First-principles data

1. InGa2AlS6 (R3): revPBE+D3(BJ) orientationally averaged effective hole mass (harmonic average) 0.640 mₑ
2. NiPdGe (P3m1, #156), +1.6% biaxial strain in the (0001) plane: GGA-PBE V/N 14.2 Å^3/atom
3. Si2CGe (P3m1, #156): GGA-PBEsol density of states within about 0.4 eV of the Fermi energy 0.214 states/eV per atom
4. wurtzite BN, +1.5% uniaxial strain along [0001]: DFT-LDA (remark: doubtful) orientationally averaged effective hole mass (harmonic average) 0.765 mₑ
5. InSc2YN4 (I4/mmm, #139), +4.5% shear strain between [110] and [001]: GGA-PBEsol orientationally averaged effective hole mass (harmonic average) 0.393 mₑ, E(ε) − E(0) 9.899 meV atom⁻¹, shearing stress (τ) 5.681 GPa
6. Fe2P (P-62m), no spin: vdW-DF-C09 calculated band-gap energy 0.00 eV; vs expt.: Fe2P (P-62m): band gap 0 eV (metallic, no gap)
7. AlCoIrTi (Pmmm, #47): GGA-PBEsol E_form -0.73 eV/atom
8. Ti2SrBaO6 (Pm, #6), -1.2% biaxial strain in the (001) plane: GGA-PBE unit-cell edge length a 3.992 Å, b lattice parameter 3.912 Å, cell length c 8.243 Å, mass density 5.375 g/cc, mean NN distance 2.052 Å, shortest center-to-vertex distance in the Ba coordination polyhedron 2.782 Å
9. brownmillerite In2Sr2O5 (Ima2, #46), -0.8% uniaxial strain along [100]: TPSS (remark: doubtful) orientationally averaged effective hole mass (harmonic average) 0.756 mₑ
10. SnTiSr2O6 (P4/mmm, #123): PBEsol+U calculated minimum vertical band gap 2.682 eV
11. Al2CuNi (Imm2, #44), +1% uniaxial strain along [001], other dimensions held: GGA-PBEsol (remark: doubtful) uniaxial stress (tension positive) 1.949 GPa
12. ordered W0.5Mo0.5Se2 (P-3m1, #164): HSE06@PBE calculated band-gap energy 1.32 eV; vs expt.: W0.5Mo0.5Se2 (monolayer, P63/mmc): optical gap 1.57 eV (monolayer, 300 K, photoluminescence)
13. Cs3BrI2 (C2/m): GGA-PBEsol electron effective mass 0.28 mₑ
14. Li2S (Fm-3m, #225), on the lattice of Li2Se: r²SCAN+D3(BJ) electron effective mass 0.42 mₑ
15. ReMoSe4, nanosheet, +1.6% uniaxial strain in its plane, at right angles to a shortest lattice vector: GGA-PBE unit-cell edge length a 3.232 Å, b lattice parameter 5.879 Å, mean NN distance 2.527 Å, out-of-plane distance between the outermost atoms 3.560 Å, shortest center-to-vertex distance in the Mo coordination polyhedron 2.538 Å, maximum first-shell bond length around molybdenum 2.623 Å
16. WGeSi (Cm, #8), +1.2% uniaxial strain along [100]: GGA-PBEsol unit-cell edge length a 12.36 Å, b lattice parameter 4.601 Å, cell length c 4.610 Å, mass density 11.03 g/cc, mean NN distance 2.626 Å, shortest center-to-vertex distance in the Ge coordination polyhedron 2.632 Å
17. Si2GeO6 (C222, #21), at 20 GPa: PET-OMat-S (machine-learned potential) V/N 10.3 Å^3/atom
18. NbC (P63/mmc): MACE-MPA-0 (machine-learned potential) E_form -0.42 eV/atom; vs expt.: NbC (Fm-3m): formation enthalpy -138.9 kJ/mol (298 K)
19. FeNi2 (I4/mmm): GGA-PBEsol stiffness matrix element C12 72.20 GPa, stiffness matrix element C13 176.0 GPa, stiffness matrix element C33 319.1 GPa, stiffness matrix element C44 146.0 GPa, maximum site-projected spin moment 2.539 Bohr magnetons
20. ordered Ge0.25Si0.75O2 (P321, #150): GGA-PBEsol mass density 2.415 g/cc, mean NN distance 1.626 Å, unit-cell edge length a 5.083 Å, cell length c 17.51 Å
21. ordered Sn0.5Si0.5O2 (C2, #5), at 4 GPa: optB86b-vdW calculated band-gap energy 2.83 eV
22. willemite-II Si3N4 (I-43d): PBE+D3 V/N 9.7 Å^3/atom; vs expt.: Si3N4 (P63/m): volume 10.40 Å³/atom (295 K, diffraction)
23. CuLi2O2 (C2/c, #15), -1.5% uniaxial strain along [100]: DFT-LDA E(ε) − E(0) 0.968 meV atom⁻¹
24. AlTlSSe (R3m, #160), +0.75% biaxial strain in the (0001) plane: PET-OMat-S (machine-learned potential) V/N 23.1 Å^3/atom